Computed values

NaNbS3 [R3c, No. 161] | DFT (PBE) (remark: without LO-TO splitting) | highest zone-center phonon: 447 cm⁻¹
SbFeO3 [R3c, No. 161] | PET-OMat-S (machine-learned potential) | shear modulus (Hill average): 20.10 GPa | Young's modulus (Hill average): 53.40 GPa | Poisson's ratio (Hill average): 0.328 | longitudinal speed of sound in a polycrystal: 3.796 km/s | transverse speed of sound in a polycrystal: 1.919 km/s | elastic Debye temperature: 267.5 K
Nb6ZnSn [Pm-3, No. 200] | MACE-MPA-0 (machine-learned potential) | shear modulus (Hill average): 55.51 GPa | Young's modulus (Hill average): 143.2 GPa | elastic constant C11: 194.6 GPa | elastic constant C12: 73.02 GPa | elastic constant C44: 52.24 GPa | Poisson's ratio (Hill average): 0.290
LiAuRe2O8 [I-4, No. 82] | MACE-MPA-0+D3(BJ) (machine-learned potential) | lowest optical phonon at the zone centre (negative if imaginary): -260.8 cm⁻¹
RuNi [R-3m, No. 166], (0001) biaxial strain, ε = +1.5% | PET-MAD-S 1.6 (machine-learned potential) | energy relative to the unstrained cell: 9.441 meV/atom | mean in-plane stress, positive in tension: 8.020 GPa
wurtzite HgSe [P63mc, No. 186], cell parameters taken from CdSe | MACE-MPA-0+D3(BJ) (machine-learned potential) | bulk modulus: 51 GPa; vs experimental value: unstrained HgSe (zincblende, F-43m): bulk modulus 50 GPa
Ba2GaFeO4F2 [I4/mmm, No. 139], cell parameters taken from Ba2ScGaO4F2 | DFT (PBEsol) (remark: doubtful) | density of states within about 0.2 eV of the Fermi level: 0.256 states/eV per atom | spin polarisation near the Fermi level: -61.29 %
berthierite (FeSb2S4) [Pnma] | r2SCAN meta-GGA | volume: 20.4 Å³ per atom; vs experimental value: volume 21.77 Å³/atom (diffraction)